{"compound": "BaCd2Pb3S6", "space_group": "C2/m", "method": "RS-DDH", "calculated minimum direct energy gap [eV]": 1.712}
{"compound": "Be3Cd2S7Zn2", "space_group": "R3m", "method": "HLE16", "calculated minimum direct energy gap [eV]": 2.986}
{"compound": "Cd3MgSeTe3", "space_group": "Pmm2", "method": "GW (G₀W₀@r²SCAN)", "calculated minimum direct energy gap [eV]": 1.909}
{"compound": "AlGaSb2", "space_group": "P2_1/m", "method": "r²SCANh", "calculated minimum direct energy gap [eV]": 0.860}
{"compound": "GeC", "space_group": "R-3m", "system": "-0.5% biaxial strain in the (0001) plane", "method": "HSE06", "calculated minimum direct energy gap [eV]": 2.819}
{"compound": "Cu2GeS3TeZn", "space_group": "Cm", "system": "sheared by +3% between the [001] and [010] axes", "method": "HSE06", "calculated minimum direct energy gap [eV]": 1.209, "E_strain [meV atom⁻¹]": 2.146, "τ_shear [GPa]": 1.103}
{"compound": "Ag2CdCl6Sn", "space_group": "R3", "method": "DD-r²SCANH", "calculated minimum direct energy gap [eV]": 4.887}
{"compound": "chalcopyrite CuAlSe2", "space_group": "I-42d", "experiment": "band gap = 2.67 eV (chalcopyrite, 298 K)", "method": "ωB97X", "calculated minimum direct energy gap [eV]": 6.785}
{"compound": "CdSO4 (cadmium sulfate)", "space_group": "Cmcm", "method": "MS2", "calculated minimum direct energy gap [eV]": 3.855}
{"compound": "Cs2PRb", "space_group": "Fm-3m", "method": "DD-r²SCANH", "calculated minimum direct energy gap [eV]": 2.124}
{"compound": "BaCaSe4Sr2", "space_group": "Cmmm", "system": "+1.5% biaxial (010) strain at constant perpendicular cell length", "method": "PBEsol", "calculated minimum direct energy gap [eV]": 1.939}
{"compound": "ZnAl2Se4 (zinc aluminum selenide)", "space_group": "I-42m", "experiment": "ZnAl2Se4 (I-4): band gap = 3.52 eV (13 K, optical energy gap)", "method": "HISS", "calculated minimum direct energy gap [eV]": 3.616}
{"compound": "B-tantalum pentoxide", "system": "pressure: 3 GPa", "experiment": "Ta2O5 (Amm2) at ambient pressure: band gap = 4.0 eV (powder, diffuse reflectance)", "method": "HSE06", "calculated minimum direct energy gap [eV]": 5.031}
{"compound": "AgBO4Zn2", "space_group": "I-42m", "method": "PBEsol+SOC", "calculated minimum direct energy gap [eV]": 1.273}
{"compound": "BiNa2O6Ta", "space_group": "Fm-3m", "method": "DSH", "calculated minimum direct energy gap [eV]": 3.438}
{"compound": "PtS6SnZr", "space_group": "P3m1", "system": "sheared by +1.5% between the [11-20] and [1-100] axes", "method": "GLLB-SC", "calculated minimum direct energy gap [eV]": 2.023}
{"compound": "BiK2S4Y", "space_group": "P2/m", "system": "ε_[100] = +2.25%, uniaxial", "method": "evGW0@PBEsol", "calculated minimum direct energy gap [eV]": 3.373}
{"compound": "HgLi2S3SeSi", "space_group": "Cm", "method": "PBEsol", "calculated minimum direct energy gap [eV]": 1.824}
{"compound": "Ga4PAsSb2", "space_group": "Pmm2", "system": "-0.75% uniaxial strain along [010]", "method": "rSCAN", "calculated minimum direct energy gap [eV]": 0.309}
{"compound": "Cl6LiRb2Tl", "space_group": "Fm-3m", "system": "cell parameters taken from Cs2LiTlCl6", "method": "PBEsol", "calculated minimum direct energy gap [eV]": 1.597}
{"compound": "AlInN4Sc2", "space_group": "Cmmm", "method": "M06", "calculated minimum direct energy gap [eV]": 2.803}
{"compound": "Br4Cu2Zn", "space_group": "P-42m", "system": "pressure: 1.5 GPa", "method": "HISS", "calculated minimum direct energy gap [eV]": 3.487}
{"compound": "WMo2S4Te2", "space_group": "Cm", "system": "+1% uniaxial strain along [010]", "method": "HSE06+D3(BJ)", "calculated minimum direct energy gap [eV]": 1.779}
{"compound": "Mg6S8Zr", "space_group": "Fm-3m", "method": "HSE06", "calculated minimum direct energy gap [eV]": 3.044}